Computed values

CrNi5 [Cmmm] by HSE06 (remark: doubtful) => E_f -0.01 eV per atom
monoclinic Ta2NiPdAl2 [C2/m] by r2SCAN => E_f -0.49 eV per atom
trigonal Ti2Si3C5 [P3m1], using the W2Si3C5 cell parameters by r2SCAN => calculated E_gap 0.62 eV
hexagonal Cu3In2Ge [P6/mmm] by r2SCAN => E_f 0.06 eV per atom
L21 ZrCu2In, at p = 8 GPa by TPSS => volume 15.4 Å3/atom; vs experiment: ZrCu2In (Fm-3m) at ambient pressure: volume 16.15 Å³/atom (diffraction)
trigonal SrGdAu2Ga2 [P-3m1] by HSE06 => volume 23.4 Å3/atom
In4N2PBi [P3m1] by PET-OMat-S (machine-learned potential) => lowest ω_opt(Γ) (< 0 if imaginary) 24.28 cm-1
cubic RbLiS [F-43m] by PET-MAD-S 1.6 (machine-learned potential) => E_f -1.02 eV per atom
orthorhombic oxalonitrile [Pbca], at p = 2 GPa by HSE06+D3 => lowest ω_opt(Γ) (< 0 if imaginary) 58.59 cm-1
tetragonal NaCd2GaO4 [I-42m] by r2SCAN+rVV10 (remark: doubtful: it relaxed to a cell whose proportions differ from the given one's by over 8%) => calculated E_gap 1.38 eV
defect chalcopyrite manganese gallium sulfide by HSE06 => maximum local spin moment 4.483 Bohr magnetons
Pb5SnS2Te4 [Pm], -3.6% biaxial strain in the (100) plane by PBEsol => lowest ω_opt(Γ) (< 0 if imaginary) 26.30 cm-1
cubic carbon ditelluride [Pa-3] by LDA (remark: without LO-TO splitting) => top zone-centre optical mode 1092 cm-1
trigonal CdZn2Se3 [P3m1], at p = 1.5 GPa by PET-OMat-S (machine-learned potential) => volume 24.9 Å3/atom
tetragonal Ca4GaSn [P4/mmm] by PBEsol (remark: doubtful) => ab-plane electron-phonon resistivity at 300 K 63.19 μΩ·cm, c-axis resistivity due to electron-phonon scattering at 300 K 281.9 μΩ·cm, electron-phonon interaction constant lambda 0.315, electron mean free path at 300 K 3.678 nm
tetragonal NiAgIn4 [P4/mmm] by SevenNet-l3i5 (machine-learned potential) => polycrystalline shear modulus in the Voigt-Reuss-Hill approximation 14.28 GPa, modulus of elasticity (Hill average) 39.47 GPa, elastic tensor component C11 78.85 GPa, elastic tensor component C12 51.17 GPa, elastic tensor component C13 43.91 GPa, elastic tensor component C33 69.36 GPa
cubic lithium hexafluoroarsenate(V) [Fm-3m] by r2SCAN => volume 13.2 Å3/atom
orthorhombic barium monosilicide [Cmcm] by PBEsol (remark: doubtful) => mean Fermi speed 3.285 10⁵ m/s
cubic Hf2C [Fd-3m] by r2SCAN => calculated E_gap 0.00 eV
tetragonal LaPdGe2Si [I4mm] by PBEsol => lowest ω_opt(Γ) (< 0 if imaginary) 98.83 cm-1
tetragonal MgLi2SiTe4 [I-42m] by HSE06 => E_f -0.74 eV per atom
211 MAX phase Nb2AlC by PBEsol => E_f -0.59 eV per atom
L1₁-ordered PtCu, (11-20) plane strained biaxially by +4.5% by HSE03 => D(E) averaged from about 0.2 eV below to about 0.2 eV above EF 0.341 states/eV per atom, mean Fermi speed 9.769 10⁵ m/s, energy difference ΔE with respect to the unstrained lattice 59.50 meV/atom, mean biaxial stress (tension positive) 14.29 GPa
cubic Sr2AuCu [Fm-3m] by AM05 => bulk modulus B 37 GPa